With HSE06+D3, we obtain for GaInAg₂Se₄ (space group I4̄) a computed direct band gap of 1.26 eV, a computed fundamental gap including spin–orbit effects of 1.20 eV, a ρ_calc of 5.85 g/cm3 and a decomposition energy (negative if stable) of 1 meV per atom. When AgGa0.5In0.5Se2 (alloy, I-42d) is measured, the band gap is 1.4 eV (optical transmission edge). Calculations on ZnC₆O₈N₂·2H₂O (space group C2/c) with DFT-HSE06 yield a computed direct band gap of 3.08 eV. Calculations on GaCu₂BSe₄ (space group I4̄) with HSEsol yield a computed direct band gap of 2.20 eV, a computed fundamental gap including spin–orbit effects of 2.13 eV, a ρ_calc of 5.76 g/cm3 and a decomposition energy (negative if stable) of 10 meV per atom. Calculations on Cs2NaCrF6 (space group R-3m) with DFT-HSE06 yield a computed direct band gap of 5.93 eV and a computed fundamental gap including spin–orbit effects of 5.91 eV. With DFT-HSE06, we obtain for Sb2Se2S (space group Pnma) a computed direct band gap of 1.71 eV and a computed fundamental gap including spin–orbit effects of 1.49 eV. As measured, Sb2Se2S (alloy, Pnma) has a band gap of 1.25 eV (nanostructure, optical absorption). With DFT-HSE06, we obtain for V₂Cd₂O₇ (space group P1̄) a computed direct band gap of 4.16 eV and a computed fundamental gap including spin–orbit effects of 4.16 eV. With DFT-HSE06, we obtain for Co₂ZnS₄ (space group Fd3̄m) a computed direct band gap of 2.49 eV. Calculations on CaNb2O6 (space group Pbcn) with DFT-HSE06 yield a computed direct band gap of 5.42 eV.